Computed values

YAl2N3 (space group P21/m), (100) surface, d_slab = 16.7 Å
functional: SevenNet-l3i5+D3(BJ) (machine-learned potential)
surface formation energy: 3.18 J/m²

In2GaP3 (space group P3m1), (11-20) surface, 8.1 Å film
functional: DFT (r2SCAN)
conduction band minimum below the vacuum level: 3.87 eV

Mg2CdZnO4 (space group R3m), (11-20) surface, d_slab = 4.7 Å
functional: DFT (PBE)
surface formation energy: 1.33 J/m²

rhombohedral nickel carbide, Mn on the Ni site, 1 in every 24 substituted
functional: DFT (PBEsol)
remark: doubtful
largest local magnetic moment (spin contribution): 1.861 μ_B

CuTe2Cl (space group P21/c)
functional: PBE+D3(BJ)
cell volume per atom: 26.0 Å^3/atom
lab value: volume 27.39 Å³/atom (diffraction)

TiMoRe2 (space group Fm-3m), (110) surface, d_slab = 6.6 Å
functional: DFT (PBE)
calculated band-gap energy: 0.00 eV

Mo6PtAl (space group Pm-3), neutral Al vacancy, 32-atom cell, from the pure elements
functional: DFT (PBE)
energy of formation: 3.82 eV

Al4HfZrC5 (space group R3m), neutral C vacancy (site 1 of 5), periodic cell with 33 atoms
functional: DFT (PBE)
mean radial displacement of the defect's first coordination shell (positive outward): 0.138 angstrom
maximum host-atom displacement: 0.166 angstrom

potassium hexafluorobismuthate (space group P42/mcm), Si on the Bi site, 1 in every 4 substituted
functional: DFT (PBEsol)
cell length a: 5.294 angstrom
c: 9.877 angstrom
mean distance between the dopant and its 6 nearest neighbours: 1.698 angstrom
atomic volume change ΔΩ/Ω_0: -3.048 %

TiO2(B) (space group C2/m), (100) surface, 11.7 Å film
functional: LAK
calculated lowest direct bandgap: 3.522 eV
lab value: bulk TiO2 (anatase, I41/amd): smallest direct gap 3.5 eV

SnGeBi4Te8 (space group C2/m), 2D sheet, 1 layer thick
functional: HSE06@PBE
calculated band-gap energy: 1.04 eV

InGaNSb (space group R3m)
functional: DFT (PBEsol)
remark: doubtful
average Fermi velocity: 4.103 10⁵ m/s

B1 potassium chloride
functional: AM05
calculated lowest direct bandgap: 5.339 eV
lab value: band gap 8.7 eV (rock salt, mostly low-temperature values)

Sn2S3Se (space group Pmn21)
functional: DFT (LDA)
formation energy from the elements: -0.51 eV atom⁻¹

HfTaTe4 (space group P2/m)
functional: rev-vdW-DF2
cell length a: 6.583 angstrom
lattice parameter b: 3.793 angstrom
c: 6.743 angstrom
ρ_calc: 8.579 g/cm³
mean nearest-neighbor separation: 2.827 angstrom
β (conventional cell): 90.03 deg

Au3CuIn2, film with its surfaces parallel to the (110) planes, roughly 8 Å in thickness, outermost In sites occupied by Sn
functional: DFT (PBEsol)
mean nearest-neighbor separation: 2.768 angstrom
height difference Δz between the highest and lowest atoms: 5.250 angstrom
substituent–host nearest-neighbor distance in the film: 2.734 angstrom

θ-CuGa2
functional: DFT (PBE)
electronic density of states near the Fermi level (within about 0.4 eV): 0.250 states/eV per atom

ScCoSn (space group Fmmm)
functional: PET-OMat-S (machine-learned potential)
bulk modulus K: 95 GPa

GeSiC2 (space group P3m1)
functional: PBE+D3(BJ)
cell length a: 3.177 angstrom
c: 6.653 angstrom

CoAg2Al3 (space group P3m1)
functional: DFT (LDA)
electronic density of states near the Fermi level (within about 0.4 eV): 0.492 states/eV per atom
near-E_F spin polarization: -13.17 %
largest local magnetic moment (spin contribution): 0.433 μ_B

magnesium phosphide (space group P-3m1), (10-11) surface, d_slab = 12.5 Å
functional: optB88-vdW
conduction band minimum below the vacuum level: 4.51 eV

β-silicon nitride (space group P63/m), (0001) surface, d_slab = 5.8 Å
functional: HSE06@PBE
ionisation energy: 7.08 eV

tin dioxide, film with its surfaces parallel to the (001) planes, ca. 8 Å thick
functional: DFT (r2SCAN)
ionisation energy: 6.72 eV

MnFeP2Te6, 2D sheet
functional: HSEsol
largest local magnetic moment (spin contribution): 4.130 μ_B

Cu (space group Fm-3m), (110) surface, 8.9 Å film
functional: PBEsol+D3(BJ)
remark: doubtful: it includes the strain energy of another functional's geometry
surface formation energy: 2.86 J/m²
lab value: Cu (Fm-3m): mean surface energy 1.72 J/m² (polycrystal)

Si3CGe2 (space group Imm2), (100) surface, d_slab = 7.2 Å
functional: DFT (PBE)
remark: doubtful: it includes the strain energy of another functional's geometry
surface formation energy: 0.99 J/m²

LiAuI4 (space group P21/c)
functional: r²SCAN+D3(BJ)
cell volume per atom: 33.6 Å^3/atom
lab value: volume 33.09 Å³/atom (diffraction)

zinc-blende InAs (space group F-43m), Se substituting for As, 1 in 16
functional: PBE+D3(BJ)
remark: doubtful: it includes the strain energy of another functional's geometry
substitution energy: -0.05 eV

CoNi2Si6 (space group P-3m1), (10-10) surface, d_slab = 6.6 Å
functional: DFT (r2SCAN)
remark: doubtful
electronic density of states near the Fermi level (within about 0.2 eV): 0.491 states/eV per atom

Mg2ZnO3 (space group P-3m1), (11-20) surface, 9.0 Å film
functional: PBE+D3
remark: doubtful: it includes the strain energy of another functional's geometry
surface formation energy: 2.33 J/m²

TiFeSb4 (space group I422), (100) surface, d_slab = 6.6 Å
functional: DFT (PBE)
electronic density of states near the Fermi level (within about 0.2 eV): 0.855 states/eV per atom
near-E_F spin polarization: -16.84 %
largest local magnetic moment (spin contribution): 2.034 μ_B

Co2Ni4P3 (space group Amm2)
functional: DFT (PBE)
electronic density of states near the Fermi level (within about 0.4 eV): 0.426 states/eV per atom